{"compound": "NpCoGa5", "space_group": "P4/mmm, #123", "method": "r²SCAN", "density [g/cm³]": 8.91, "energy above competing phases [meV/atom]": -27, "cohesive energy [eV/atom]": 3.72, "states at Fermi level [per eV per atom]": 0.41}
{"compound": "KClO4", "space_group": "P6_222, #180", "method": "r²SCAN", "volume [Å³/atom]": 19.8, "expt.": "KClO4 (Pnma): volume 14.80 Å³/atom (120 K, diffraction)"}
{"compound": "SrCa3Si2", "space_group": "I-42d", "method": "r²SCAN", "volume [Å³/atom]": 32.2}
{"compound": "SrNi5", "space_group": "F-43m, #216", "method": "r²SCAN", "volume [Å³/atom]": 14.0}
{"compound": "Co2S3", "space_group": "Pbcn, #60", "method": "GGA-PBE", "computed band gap [eV]": 0.00}
{"compound": "RuIrAs3S", "space_group": "P-1, #2", "method": "r²SCAN", "net moment [μB/atom]": 0.00}
{"compound": "BaSm2O4", "space_group": "Cmcm, #63", "method": "r²SCAN", "volume [Å³/atom]": 16.9}
{"compound": "CaB2C2", "space_group": "I4/mcm, #140", "method": "r²SCAN", "density [g/cm³]": 2.70}